When LaCuO2 (R-3m) is measured, the volume is 18.10 Å³/atom (diffraction). According to PET-MAD-S 1.6 (machine-learned potential), LaCuO2 [P63/mmc] has a volume of 18 Å³ per atom. Experimentally, unstrained KAlSiO4 (P63) has a volume of 14.35 Å³/atom (diffraction). At the MACE-MPA-0 (machine-learned potential) level, KAlSiO4 [No. 82] (+3.6% biaxial strain in the (110) plane) shows a volume of 17 Å³ per atom.